{"compound": "Mg4SSe3", "space_group": "Pm", "system": "-2.4% uniaxial strain along [001]", "method": "HSE06@PBE", "calculated smallest direct gap [eV]": 3.693}
{"compound": "SbBP2", "space_group": "R3m", "method": "PBE", "volume [Å³ per atom]": 19.4}
{"compound": "PtAuSn2", "space_group": "P-3m1", "method": "r²SCAN", "density of states within about 0.2 eV of the Fermi level [states/eV per atom]": 0.410, "mean Fermi velocity [10⁵ m/s]": 8.158}
{"compound": "Th2Ag", "space_group": "I4/mcm", "method": "r2SCAN+D3(BJ)-ATM", "volume [Å³ per atom]": 27.7, "measured": "volume = 28.06 Å³/atom (diffraction)"}
{"compound": "calcium digermanide", "space_group": "P-3m1", "method": "LDA", "bulk modulus [GPa]": 57}
{"compound": "GeHf2C2Sn", "space_group": "P3m1", "method": "MACE-MPA-0 (machine-learned potential)", "volume [Å³ per atom]": 18.6}
{"compound": "Cd3F2Br2Cl2", "space_group": "Fmmm", "system": "uniaxial strain ε = +1% along [001]", "method": "LDA", "volume [Å³ per atom]": 26.9}
{"compound": "Mg2HfGeO6", "space_group": "R3", "method": "MACE-MPA-0 (machine-learned potential)", "volume [Å³ per atom]": 10.8}
{"compound": "NbSiC2", "space_group": "R3m", "method": "PET-OMat-S (machine-learned potential)", "volume [Å³ per atom]": 12.5}
{"compound": "BaSrNb2O6", "space_group": "Fm-3m", "system": "lattice parameters set to BaSrTi2O6 values", "method": "PBE", "density of states within about 0.2 eV of the Fermi level [states/eV per atom]": 0.234}
{"compound": "lithium hafnate", "space_group": "C2/m", "method": "MACE-MPA-0 (machine-learned potential)", "energy relative to the C2/c order [meV/atom]": 25.99}
{"compound": "ordered Ge0.25Si0.75O2", "space_group": "C2", "method": "LAK", "calculated smallest direct gap [eV]": 5.399}